TPSS predicts that ScCu₅ (F4̄3m) has a D(E) averaged from about 0.2 eV below to about 0.2 eV above EF of 0.589 states/eV per atom.
r2SCAN+SOC predicts that Ti6HfAl (P-6m2) has a cell volume per atom of 17.7 Å3/atom.
HSE12 gives MgCd3S2Te2 (Amm2) a transverse wave speed cT in a polycrystalline solid of 1.851 km s⁻¹ and a θD from the mean sound velocity of 200.7 K.
GGA-PBEsol predicts that BeAg2TiS4 (I-42m) (remark: without LO-TO splitting) has an ω_max(Γ) of 479 cm^-1.
LDA predicts that ZrIrP (F-43m) has a compression modulus of 193 GPa.
Experimentally, unstrained BN (zinc blende, F-43m) has a highest zone-centre phonon of 1055 cm⁻¹ (UV Raman). r2SCAN+D3(BJ) predicts that c-BN (+1% uniaxial strain along [001]) (remark: without LO-TO splitting) has an ω_max(Γ) of 1046 cm^-1.
MACE-MPA-0 (machine-learned potential) predicts that ZrSn₂ (Fddd) has a cell volume per atom of 23.1 Å3/atom.
GGA-PBEsol predicts that InAlPAs (Pmm2) has a cell volume per atom of 24.0 Å3/atom.
r2SCAN+SOC predicts that K₂AuCl₄ (P4/mmm) (remark: doubtful: a missing or small moment may come from starting with too little spin, or none) has a D(E) averaged from about 0.4 eV below to about 0.4 eV above EF of 0.341 states/eV per atom.
revPBE0 predicts that MgCdSTe (Pmm2) (-3% biaxial strain in the (001) plane) has a calculated band gap Eg of 2.47 eV.
r²SCAN predicts that ZnPbSb₂ (I4̄2d) has a ρ_calc of 6.495 g/cc, a mean nearest-neighbor separation of 2.715 angstrom, a lattice parameter a of 6.391 angstrom, a cell parameter along the c axis of 12.92 angstrom and an average nearest-neighbor distance around Pb (CN = 4) of 2.923 angstrom.
r²SCAN gives Nb2InC (R3m) (remark: without LO-TO splitting) an ω_max(Γ) of 620 cm^-1.